According to LDA, TiN has a lattice constant a of 4.177 Å, a density of 5.639 g/cm³, a mean distance to the nearest neighbour of 2.088 Å and a shortest distance between two atoms of 2.088 Å. In experiments on TiN (Fm-3m), a = 4.24 Å (rock salt, 300 K) and the density is 5.4 g/cm³ (cubic (fcc)).

According to PBEsol, Si substituting for Sb (Si_Sb) in trigonal BaSb2O6 (#162) (1/6 substitution) has a lattice constant a of 5.249 Å, a lattice constant c of 5.775 Å, a mean distance from the doped site to its 6 nearest neighbours of 1.799 Å and a change in volume per atom of -3.602 %.

According to PBEsol, trigonal MgZnTe2 (#156) has a lattice constant a of 4.400 Å, a lattice constant c of 7.302 Å, a density of 4.677 g/cm³, a mean distance to the nearest neighbour of 2.672 Å and a shortest distance between two atoms of 2.635 Å.

According to PBEsol, triclinic ScInSiGeO7 (#1) has a lattice constant a of 4.829 Å, a lattice constant b of 5.437 Å and a lattice constant c of 5.442 Å.

According to PBE+D3(BJ), trigonal WMoSe3Te (#156) has a lattice constant a of 3.331 Å and a lattice constant c of 13.02 Å.

At the PBEsol level, orthorhombic CsCuO (#63) shows a lattice constant a of 5.890 Å, a lattice constant b of 10.37 Å, a lattice constant c of 4.961 Å, a density of 4.659 g/cm³, a mean distance to the nearest neighbour of 2.214 Å and a shortest distance between two atoms of 1.816 Å. Experiment gives it a = 5.899, b = 10.238, c = 5.086 Å (diffraction, on the paper's own axes).

At the PBE level, β-FeB (#62) shows a lattice constant a of 5.439 Å, a lattice constant b of 2.949 Å, a lattice constant c of 4.004 Å, a density of 6.894 g/cm³, a mean distance to the nearest neighbour of 1.968 Å and a shortest distance between two atoms of 1.792 Å. Experimentally, it has a = 5.51, b = 2.95, c = 4.06 Å (powder, room-temperature XRD, on the paper's own axes) and a density of 6.706 g/cm³ (X-ray).

At the PBE+D3(BJ) level, Ta substituting for Nb (Ta_Nb) in trigonal HfNbS4 (#164) (1/4 substitution) shows a lattice constant a of 3.470 Å, a lattice constant c of 11.49 Å, a mean distance from the doped site to its 6 nearest neighbours of 2.483 Å and a change in volume per atom of 0.134 %.

According to PBE, Ge substituting for In (Ge_In) in hexagonal SbIn2Bi3 (#187) (1/8 substitution) has a lattice constant a of 4.288 Å, a lattice constant c of 12.04 Å, a mean distance from the doped site to its 6 nearest neighbours of 3.024 Å and a change in volume per atom of -1.273 %.

At the PBE level, In substituting for Ge (In_Ge) in rhombohedral GeSi3 (#148) (1/8 substitution) shows a lattice constant a of 9.662 Å, a lattice constant c of 5.797 Å, a mean distance from the doped site to its 4 nearest neighbours of 2.653 Å and a change in volume per atom of 1.201 %.

According to PBEsol, hexagonal CaCdAsBr (#187) has a lattice constant a of 4.775 Å, a lattice constant c of 6.046 Å, a density of 4.275 g/cm³, a mean distance to the nearest neighbour of 2.757 Å and a shortest distance between two atoms of 2.757 Å.

According to PBE, BaPd2SbBi (Pmm2) has a lattice constant a of 4.868 Å, a lattice constant b of 4.878 Å and a lattice constant c of 10.97 Å.